- rhombohedral Cs2CaSe2O6 (R-3m, No. 166): HSE06 calculated band gap Eg 5.82 eV
- Ac2Al2I (P-3m1): r²SCAN+rVV10 calculated band gap Eg 0.00 eV
- orthorhombic GaPdRh (Pnma, No. 62): r²SCAN calculated band gap Eg 0.00 eV
- TiNb3O6 (R-3): r²SCAN+U calculated band gap Eg 0.76 eV
- MoPt2 (Immm): r²SCAN calculated band gap Eg 0.00 eV
- orthorhombic Y2B3C5 (Amm2, No. 38): PBEsol calculated band gap Eg 0.00 eV
- brookite titanium dioxide (Pbca, No. 61): HSE06 calculated band gap Eg 3.87 eV [observed: band gap 3.26 eV (brookite)]
- tetragonal ordered Mg0.8Zn0.2Te (I-4, No. 82): HSE06 calculated band gap Eg 3.10 eV
- cubic YAgCs2F6 (Fm-3m, No. 225): HSE06 calculated band gap Eg 5.37 eV
- delafossite CuBO2: r²SCAN calculated band gap Eg 1.82 eV
- Cu2S (Cmcm): HSE06 calculated band gap Eg 0.90 eV [observed: Cu2S (chalcocite, P21/c): band gap 1.2 eV (direct)]
- alpha-silver gallium oxide (R-3m, No. 166): HSE06 calculated band gap Eg 2.03 eV [observed: band gap 2.38 eV (α, delafossite)]
- cubic TlNa2SbS3 (P2_13, No. 198): HSE06 calculated band gap Eg 2.41 eV
- orthorhombic Sr3SiO (Imma, No. 74): r²SCAN calculated band gap Eg 0.42 eV [observed: Sr3SiO (Pnma): band gap 0.84 eV (powder, diffuse reflectance)]
- γ-CuI (F-43m): r²SCAN+D4 calculated band gap Eg 1.71 eV [observed: band gap 2.95 eV (298 K)]
- trigonal Zr2Te3I (P3m1, No. 156): rev-vdW-DF2 calculated band gap Eg 0.00 eV